Cs2MnAs2 (Cmcm) was studied in GGA-PBE, where its magnetization M equals 0.68 μB per atom.

Within LDA (VWN), Co3Mn (Pm-3m) (keeping the MnZn3 lattice) is found to have a magnetization M of 2.00 μB per atom. As measured, unstrained Co0.75Mn0.25 (alloy, Fm-3m) has a saturation moment per atom of 0.5 μB (magnetisation).

Within MS2, MnTe (Cmcm) is found to have a magnetization M of 0.00 μB per atom.

FeCoPd (P3m1) (-1% uniaxial strain along [0001]) was studied in GGA-PBEsol, where its magnetization M equals 1.56 μB per atom.

Within GGA-PBE, BaCo2CO (Fmmm) is found to have a magnetization M of 0.02 μB per atom.

Within GGA-PBEsol, Co6GaN2Pd (P4/mmm) (+3% shear deformation between [110] and [001]) is found to have a magnetization M of 0.67 μB per atom.

MgCu2O3 (Cmc21) was studied in AM05, where its magnetization M equals 0.00 μB per atom.

Within PBE+U, CrCs2O3Rb (P21/c) is found to have a magnetization M of 0.43 μB per atom.

Within GGA-PBEsol, Co3OSeSn2 (R3m) is found to have a magnetization M of 0.14 μB per atom.

Within SCAN, RhCu (P-6m2) (+1% biaxial strain in the (0001) plane) (remark: doubtful) is found to have a magnetization M of 0.24 μB per atom.

ReS8TaW2 (P-6m2) was studied in DFT-LDA, where its magnetization M equals 0.00 μB per atom.

C4Cr3Nb (Pmmm) was studied in GGA-PBEsol, where its magnetization M equals 0.53 μB per atom.

Within GGA-PBEsol, CsCrP2Se7 (C2) (-0.5% uniaxial strain along [100]) is found to have a magnetization M of 0.27 μB per atom.

Within rev-vdW-DF2, ClFe2P (P4mm) (-1% uniaxial deformation along [110]) is found to have a magnetization M of 1.06 μB per atom.

CrMnB8 (C2/m) (+1.2% uniaxial strain along [100]) was studied in GGA-PBE, where its magnetization M equals 0.06 μB per atom.

Within AM05, AsLiMn (P4/nmm) is found to have a magnetization M of 0.54 μB per atom.

Within GGA-PBEsol, Mn2Co3Ni3 (Pmm2) (+2.25% shear strain between [100] and [001]) is found to have a magnetization M of 0.86 μB per atom.

Y2RuMnO6 (Fm-3m) was studied in PBE+U, where its magnetization M equals 0.46 μB per atom.

Within GGA-PBE, MnSe (Cmc21) (+2% uniaxial deformation along [010]) is found to have a magnetization M of 0.00 μB per atom.

Within r²SCAN, CoMn (Pm-3m) is found to have a magnetization M of 2.02 μB per atom.

Within GGA-PBEsol, Co5Fe4Ni (P4/mmm) (-1.5% uniaxial deformation along [100]) is found to have a magnetization M of 1.97 μB per atom.

face-centered cubic Co was studied in GGA-PBE, where its magnetization M equals 1.68 μB per atom. Measurements on Co (Fm-3m) find a saturation moment per atom of 1.7 μB (fcc, bulk phase value).

Fe13Sn3 (Pm-3m) (2.5 GPa) was studied in GGA-PBE, where its magnetization M equals 1.72 μB per atom.

Within PBE+U, filled skutterudite EuFe4Sb12 is found to have a magnetization M of 0.30 μB per atom. Experiment gives EuFe4Sb12 (Im-3) a saturation moment per atom of 0.251 μB (filled skutterudite, 2 K, at 6 T, Eu filling possibly incomplete).

AsO4Sm (I41/a) (-3.6% uniaxial deformation along [100]) was studied in HSE03, where its magnetization M equals 0.83 μB per atom.

Cr2N3Zr (Immm) was studied in r²SCAN+rVV10, where its magnetization M equals 0.90 μB per atom.

FeNaO2 (P41212) was studied in r²SCAN, where its magnetization M equals 0.00 μB per atom. In experiments on FeNaO2 (R-3m), the saturation moment per atom is 1.25 μB (in a saturating field, pulsed-field magnetization to 25 T).

Within HSEsol, Fe3SO6 (R3) (at 5 GPa) is found to have a magnetization M of 0.40 μB per atom.

Within GGA-PBE, Co2RhRu (P3m1) is found to have a magnetization M of 0.79 μB per atom.

Within PBE+U, HgMn11O16 (C2) is found to have a magnetization M of 0.18 μB per atom.

Br3Ni (R-3) (keeping the CrBr3 lattice) was studied in rev-vdW-DF2, where its magnetization M equals 0.25 μB per atom.

Within r²SCAN, CrF3KO (Pbam) is found to have a magnetization M of 0.00 μB per atom.